[DFT (LDA)] iron monoselenide (space group P4/nmm), ultrathin sheet, 2 layers thick (remark: doubtful): vacuum work function = 4.60 eV; vs experiment: FeSe (P4/nmm): work function 5.05 eV (on the (001) face, by laser photoemission, on a cleaved crystal)
[DFT-PBEsol] D022 VPd₃(100) (space group I4/mmm), d_slab = 7.6 Å: vacuum work function = 4.84 eV
[DFT-PBEsol] NbSiAs(100) (space group P4/nmm), d_slab = 6.9 Å: vacuum work function = 4.53 eV
[DFT-PBE] MnTiSb₂(11-20) (space group P-3m1), d_slab = 4.0 Å: vacuum work function = 4.95 eV
[DFT-PBE] Sn₄Ge₃(001) (space group C2/m), d_slab = 18.4 Å: vacuum work function = 4.15 eV
[r2SCAN+D3(BJ)] 2H-TaS2 (space group P63/mmc), sheet, 2 layers: vacuum work function = 6.11 eV; vs experiment: TaS2 (P63/mmc): work function 5.6 eV
[DFT-PBE] ordered W₀.₅Mo₀.₅Si₂(010) (space group Cmmm), d_slab = 3.9 Å: vacuum work function = 4.48 eV
[DFT-r2SCAN] CSi3 (space group R3m), (11-20) surface, 6.8 Å film: vacuum work function = 4.87 eV
[DFT-PBE] MoSiC₂(11-20) (space group R3m), d_slab = 4.7 Å: vacuum work function = 4.64 eV
[DFT-PBE] Cu, (001) film, about 11 Å thick: vacuum work function = 4.61 eV
[DFT-r2SCAN] HfSTe (space group P3m1), ultrathin sheet, 4 layers thick (remark: doubtful): vacuum work function = 4.69 eV
[DFT-PBEsol] Co₆Pd(100) (space group C2/m), d_slab = 11.8 Å: vacuum work function = 4.44 eV